Q: What does DFT (PBEsol) give for Mn$_2$PtAl$_3$ in Pmmm (parallel magnetic moments) (remark: doubtful: the k-mesh, or the interpolation on it, may be too coarse)?
A: The a is 2.928 Å and the b lattice parameter is 3.042 Å.

Q: What does DFT (PBEsol) give for rhombohedral Ba$_2$BiTaO$_6$ (at 12 GPa)?
A: The a is 5.955 Å, the c-axis length is 14.07 Å, the mass density is 8.769 g/cm³, the mean nearest-neighbor separation is 2.120 Å, the smallest first-neighbour distance of barium is 2.581 Å and the first-shell Ba bond distance (max.) is 2.581 Å.

Q: What does DFT (PBEsol) give for IrPt$_4$Ag$_3$ in P3m1 ((0001) in-plane biaxial strain of +1%)?
A: The a is 2.783 Å, the c-axis length is 18.58 Å, the mass density is 17.27 g/cm³, the mean nearest-neighbor separation is 2.765 Å, the smallest first-neighbour distance of silver is 2.783 Å and the first-shell Ag bond distance (max.) is 2.884 Å.

Task: estimate the DFT (PBEsol) result for Ti$_2$VTe$_4$ in P-1 ((001) in-plane biaxial strain of +1.6%).
Answer: a 3.759 Å, b lattice parameter 6.911 Å, c-axis length 7.282 Å, mass density 6.771 g/cm³, mean nearest-neighbor separation 2.710 Å and smallest first-neighbour distance of titanium 2.696 Å

Q: What does HSE06+D3 give for fcc Ar?
A: The a is 5.541 Å, the mass density is 1.560 g/cm³, the mean nearest-neighbor separation is 3.918 Å, the smallest first-neighbour distance of argon is 3.918 Å and the first-shell Ar bond distance (max.) is 3.918 Å.
When it is measured, a = 5.31 Å (fcc, lower-temperature entry of two) and the density is 1.771 g/cm³ (fcc, 0 K).

Task: estimate the r2SCAN meta-GGA result for Ca8Zn6CdGa in Cmmm (remark: doubtful: the k-mesh, or the interpolation on it, may be too coarse).
Answer: a 7.385 Å, b lattice parameter 14.72 Å and c-axis length 7.309 Å

Task: estimate the HSE06+D3 result for C$_{14}$H$_{12}$F$_4$I$_2$N$_2$ in P2$_1$/c.
Answer: a 11.23 Å, b lattice parameter 5.567 Å, mass density 2.195 g/cm³, mean nearest-neighbor separation 1.267 Å and β angle of the conventional unit cell 106.6 deg
In the lab, it shows a = 11.057, b = 5.703, c = 14.014 Å (123 K, X-ray diffraction, on the paper's own axes).

Q: What does r2SCAN meta-GGA give for Ti$_6$In$_2$O in P-3m1 (initial space group P-3m1)?
A: The a is 5.921 Å, the c-axis length is 4.795 Å, the mass density is 6.076 g/cm³, the mean nearest-neighbor separation is 2.299 Å and the minimum nearest-neighbour distance for In is 2.935 Å.